{"formula": "Ge2SeTe", "sg": "#160", "xc": "LDA", "remark": "doubtful: the gap is so narrow that the bands may be crossed or inverted", "calculated energy gap [eV]": 0.11}
{"formula": "CoPtNi2", "sg": "#22", "xc": "HISS", "remark": "doubtful: the cell isn't fully relaxed", "calculated energy gap [eV]": 0.00}
{"formula": "BeZnGe2As4", "sg": "I-4", "xc": "MN12-SX", "calculated energy gap [eV]": 1.01}
{"formula": "CaMgTl2Cl6", "sg": "#148", "xc": "DSH", "calculated energy gap [eV]": 6.65}
{"formula": "Pb2PtS6", "sg": "#12", "xc": "HSE06", "remark": "doubtful: the gap is so narrow that the bands may be crossed or inverted", "calculated energy gap [eV]": 0.11}
{"formula": "CaMgAsN3", "sg": "#4", "xc": "HSE06", "calculated energy gap [eV]": 4.11}
{"formula": "ScAlN2", "sg": "#156", "case": "(0001) biaxial strain, ε = -2.4%", "xc": "RS-DDH", "calculated energy gap [eV]": 4.32}
{"formula": "CdAlBiTe", "sg": "#160", "xc": "M08-HX", "calculated energy gap [eV]": 2.55}
{"formula": "VC", "sg": "Cmcm", "xc": "HSEsol", "calculated energy gap [eV]": 0.00, "measured": "VC (NaCl type, Fm-3m): band gap = 0 eV (a metal, no gap)"}
{"formula": "MgPb2SnS4", "sg": "#10", "xc": "TM", "calculated energy gap [eV]": 0.00}
{"formula": "Pb2SeTe", "sg": "#25", "xc": "HSE06", "calculated energy gap [eV]": 0.85, "measured": "PbSe0.5Te0.5 (alloy, Fm-3m): band gap = 0.3 eV (300 K, optical gap)"}
{"formula": "cubic CaGeO3 perovskite", "sg": "Pm-3m", "xc": "HSE06", "calculated energy gap [eV]": 2.81}
{"formula": "Al4P2AsSb", "sg": "Amm2", "case": "+1.5% biaxial strain in the (001) plane", "xc": "r²SCAN", "calculated energy gap [eV]": 0.94}
{"formula": "SnSe (tin(II) selenide)", "sg": "#156", "xc": "HSE06", "remark": "doubtful", "calculated energy gap [eV]": 0.54, "measured": "SnSe (orthorhombic (GeS-type, Pnma)): band gap = 0.89 eV (single crystal, 300 K, optical absorption)"}
{"formula": "Sr2ZnAsSb", "sg": "#11", "xc": "LDA", "calculated energy gap [eV]": 0.17}
{"formula": "NbSe (niobium monoselenide)", "sg": "#194", "case": "at the lattice parameters of NbS", "xc": "PBEsol", "calculated energy gap [eV]": 0.00}